{"compound": "HfSiO4", "space_group": "No. 5", "system": "external pressure of 4 GPa", "method": "DFT-PBEsol", "volume [Å³ per atom]": 13.8, "lab value": "HfSiO4 (I41/amd) at ambient pressure: volume = 10.73 Å³/atom (diffraction)"}
{"compound": "In3Na5O4", "space_group": "I4/mmm", "method": "optB88-vdW", "density of states within about 0.4 eV of the Fermi level [states/eV per atom]": 0.346}
{"compound": "Zn4SSeTe2", "space_group": "No. 111", "method": "DFT (LDA)", "electron effective mass [electron masses]": 0.10}
{"compound": "Pb2ZrTiO6", "space_group": "No. 123", "method": "SevenNet-l3i5 (machine-learned potential)", "lowest optical phonon at the zone centre (negative if imaginary) [cm⁻¹]": -250.9}